## Ti4C3N (space group Pm-3m), +3% uniaxial strain along [001]
PET-MAD-S 1.6 (machine-learned potential) results
remark: without LO-TO splitting
top zone-centre optical mode: 599 cm-1

## ScLuSi₂O₇ (space group C2), +1.6% biaxial strain in the (010) plane
DFT-PBEsol results
remark: doubtful: the differences between the cells may be largely numerical noise or rounding
electron band mass: 2.18 mₑ

## TiS₂ (space group P6₃/mmc), -1% uniaxial strain along [0001]
rVV10 results
lowest q = 0 optical phonon frequency ν_opt (minus sign if imaginary): 26.27 cm-1

## Ba2ZrSnO6 (space group Fm-3m)
DFT-PBEsol results
volumetric mass density: 6.753 g/cc
mean nearest-neighbour (NN) spacing: 2.243 Å
unit-cell parameter a: 8.296 Å
mean Zr-site bond distance (CN = 6): 2.079 Å

## TaPO (space group P2₁/c)
DFT-PBEsol results
mean P-site bond distance (CN = 4): 2.536 Å

## AlYScN₃ (space group P3m1)
PET-MAD-S 1.6 (machine-learned potential) results
volume: 11.4 A^3/atom

## ordered Ta₀.₅Nb₀.₅WO₄ (space group Pm), +1% uniaxial strain along [001]
revPBE results
average DOS within approximately ±0.4 eV of the Fermi level: 0.388 states/eV per atom

## TiHf₂N₃ (space group Immm), -1.6% biaxial strain in the (001) plane
DFT-PBEsol results
calculated VBM–CBM gap: 0.00 eV

## InCaAs (space group P3m1)
DFT-PBE results
formation energy per atom: -0.68 eV/atom

## cubic SnBaO₃, on the lattice of PbSnO3
DFT-PBEsol results
bulk modulus B: 172 GPa
measured: unstrained SnBaO3 (cubic, Pm-3m): bulk modulus = 145.87 GPa (ceramic, 298 K, about 95% dense, derived from measured E and G)

## B11 AgZr, -1.5% biaxial strain in the (100) plane
DFT-PBEsol results
volume: 19.2 A^3/atom
measured: unstrained AgZr (P4/nmm): volume = 19.85 Å³/atom (diffraction)

## Ni₂BaAsSb (space group I4mm)
DFT (r2SCAN) results
average DOS within approximately ±0.2 eV of the Fermi level: 0.654 states/eV per atom

## Bi2Te3-type In₂Te₃ (space group R-3m)
vdW-DF-C09 results
average DOS within approximately ±0.2 eV of the Fermi level: 0.277 states/eV per atom

## MgZnSe2 (space group P-4m2)
DFT (LDA) results
static εr: 8.6

## SnK₂Te₃ (space group Cmce), -1.5% biaxial strain in the (010) plane
PET-OMAD-S (machine-learned potential) results
volume: 34.2 A^3/atom
measured: unstrained SnK2Te3 (Cmce): volume = 36.01 Å³/atom (170 K, diffraction)

## antifluorite PbMg₂
vdW-DF-cx results
VRH shear modulus G: 25.73 GPa
modulus of elasticity (Hill average): 64.01 GPa
elastic tensor component C11: 70.48 GPa
elastic tensor component C12: 27.18 GPa
elastic tensor component C44: 28.88 GPa
Hill-averaged Poisson ratio: 0.244
measured: shear modulus = 28.3 GPa, Young's modulus = 68.2 GPa, C11 = 71.7 GPa, C12 = 22.1 GPa, C44 = 30.9 GPa, Poisson's ratio = 0.21

## ThSb2 (space group P4/nmm), +1.5% biaxial strain in the (110) plane, other dimensions held
DFT-PBEsol results
lowest q = 0 optical phonon frequency ν_opt (minus sign if imaginary): 46.46 cm-1

## CuSO₄ (space group Pmn2₁)
DFT-PBE results
magnetic moment per atom: 0.15 μB per atom

## ordered Sn₀.₅Si₀.₅ (space group Pmma)
DFT (LDA) results
volume: 25.6 A^3/atom

## tetragonal PtS, +3% biaxial strain in the (100) plane
DFT (r2SCAN) results
remark: without LO-TO splitting
top zone-centre optical mode: 434 cm-1

## B2 MgAg (space group Pm-3m), at 8 GPa
DFT-PBE results
volume: 16.8 A^3/atom
measured: MgAg (Pm-3m) at ambient pressure: volume = 16.85 Å³/atom (diffraction)

## ScHS₂ (space group Cmc2₁), +0.5% biaxial strain in the (010) plane
PBE+D3(BJ) results
E(ε) − E(0): 0.308 meV/atom
mean in-plane normal stress in the tension-positive convention: 0.579 GPa

## AlMgNaSe₃ (space group C2/c)
MACE-MPA-0 (machine-learned potential) results
volume: 25.4 A^3/atom

## LuGaAlN3 (space group Imm2)
DFT-PBE results
electron band mass: 0.19 mₑ

## ordered SnS₀.₂₅Se₀.₇₅ (space group Pm)
rev-vdW-DF2 results
unit-cell parameter a: 4.421 Å
b: 4.161 Å
c-axis length: 11.61 Å
volumetric mass density: 5.785 g/cc
mean nearest-neighbour (NN) spacing: 2.737 Å
conventional unit-cell parameter β: 90.00 °

## CrMnSr₂O₆ (space group P4/mmm)
PET-OMat-S (machine-learned potential) results
remark: without LO-TO splitting
top zone-centre optical mode: 524 cm-1

## TlAgLu₂ (space group Fm-3m), at 6 GPa
rev-vdW-DF2 results
volume: 22.1 A^3/atom

## YGa₃N₄ (space group P-43m)
GFN1-xTB (tight binding) results
bulk modulus B: 82 GPa

## Au₂P₃ (space group C2/m)
LAK results
calculated minimum direct energy gap: 0.740 eV

## ordered Hf₀.₂₅Zr₀.₇₅Se₂ (space group P-3m1), -0.8% biaxial strain in the (0001) plane
GFN1-xTB (tight binding) results
remark: doubtful: it relaxed to a cell whose proportions differ from the given one's by over 8%; without LO-TO splitting
top zone-centre optical mode: 222 cm-1

## AlCr₂SbSe₆ (space group R3)
MACE-MPA-0 (machine-learned potential) results
remark: without LO-TO splitting
top zone-centre optical mode: 258 cm-1

## CuPt-ordered GaP₀.₅As₀.₅ (space group R3m)
GFN1-xTB (tight binding) results
lowest q = 0 optical phonon frequency ν_opt (minus sign if imaginary): 58.91 cm-1